Simulation summary

[r2SCAN] LiMg3Mn2Te6 (space group P1): formation energy from the elements = -0.80 eV atom⁻¹
[HSE06] Na2Cu2ZrS4 (space group C2/m): calculated band-gap energy = 0.73 eV
[PBE] bct5 elemental silicon: calculated band-gap energy = 0.00 eV; vs observed: Si (α): band gap 1.1 eV
[r2SCAN] SbAsO4 (space group P21/m): calculated density = 4.72 g/cm^3, formation energy with respect to competing phases = 22 meV atom⁻¹, E_coh per atom = 4.13 eV atom⁻¹
[a Pourbaix diagram (r²SCAN+rVV10, with tabulated energies of ions and oxides)] TlAgHgTe2 (space group Cmc21): highest atomic fraction in aqueous or gaseous species (excluding O and H atoms) at pH 7 over the potential range −0.7 to 0.7 V = 60 %, PBR based on oxygen-containing solid products at the largest decomposition driving force (pH 7, −0.7 to 0.7 V) = 0.0, worst-case Pourbaix instability (pH = 7, E = −0.7 to 0.7 V) = 0.37 eV atom⁻¹
[PBE] Mg6SiSb2Te (space group P21): formation energy from the elements = -0.38 eV atom⁻¹
[r2SCAN] ZrTi4N5 (space group C2/m): bulk elastic modulus = 277 GPa
[r2SCAN] BiHgF5 (space group P3m1): formation energy from the elements = -2.08 eV atom⁻¹
[r²SCAN+rVV10] YAlH6 (space group R-3m): mean atomic volume = 8.4 Å³ per atom
[r2SCAN] NaNi2Se2 (space group I4/mmm) (remark: the magnetic order is undecided): maximum on-site magnetic moment = 0.88 Bohr magnetons, magnetization = 0.27 T, magnitude of the spin polarization at the Fermi level = 3 %, magnetic energy difference ΔE = E_other − EFM (lowest-energy other order) = 0.0 meV per magnetic atom
[r2SCAN] LiOsO3 (lithium osmate) (space group Pnnm): calculated density = 8.33 g/cm^3, formation energy with respect to competing phases = 26 meV atom⁻¹, E_coh per atom = 5.14 eV atom⁻¹
[r2SCAN] spinel HgAl2S4: calculated direct band gap = 1.75 eV